MACE-MPA-0 (machine-learned potential) run on CdZnSSe (Pmm2, orthorhombic) finished: volume = 25 Å³/atom
WC run on GeBiSbS4 (I-4m2, tetragonal) (remark: doubtful: it includes the strain energy of another functional's geometry) finished: formation energy = -0.2 eV/atom
DFT-PBEsol run on copper indium gallium oxide Cu2InGaO4 (P-3m1, trigonal) (remark: doubtful) finished: mean electronic relative permittivity = 5.724, long-wavelength refractive index (mean over directions) = 2.393
DFT-r2SCAN run on SnGe (C2/m), +0.75% biaxial strain in the (001) plane finished: density of states at the Fermi level = 0.461 states/eV per atom
MACE-MPA-0 (machine-learned potential) run on BeZnSeTe (P3m1) (remark: without LO-TO splitting) finished: highest zone-center phonon frequency = 447 cm-1
PBE+D3(BJ) run on AuAlCl2Br2 (Cm, monoclinic) finished: mean electron effective mass = 0.25 m_e
PET-OMat-S (machine-learned potential) run on LaY3Al8 intermetallic (C2/m, monoclinic) finished: transverse speed of sound in a polycrystal = 3.671 km/s, elastic Debye temperature = 437.6 K
PBE+rVV10L run on WMoSe2Te2 (P-6m2, hexagonal), [1-100] axis strained by +2.25%, remaining dimensions unchanged finished: mean electron effective mass = 0.48 m_e
MACE-MPA-0+D3(BJ) (machine-learned potential) run on KNbWO6 (Imma) finished: shear modulus (Hill average) = 74.59 GPa, Young's modulus (Hill average) = 179.5 GPa, Poisson's ratio (Hill average) = 0.203, longitudinal speed of sound in a polycrystal = 6.452 km/s, transverse speed of sound in a polycrystal = 3.937 km/s, elastic Debye temperature = 516.0 K
rev-vdW-DF2 run on CdCoO2 (P4/mmm) finished: formation energy = -0.9 eV/atom
DFT-r2SCAN run on titanium monosilicide (Pm-3m, cubic), external pressure of 1.5 GPa finished: calculated band gap = 0.0 eV; vs observed: TiSi (Pnma) at ambient pressure: band gap 0 eV (metallic, no gap)
LAK run on nickel germanide (Pm-3m, cubic) finished: volume = 13 Å³/atom; vs observed: NiGe (Pnma): volume 13.40 Å³/atom (diffraction)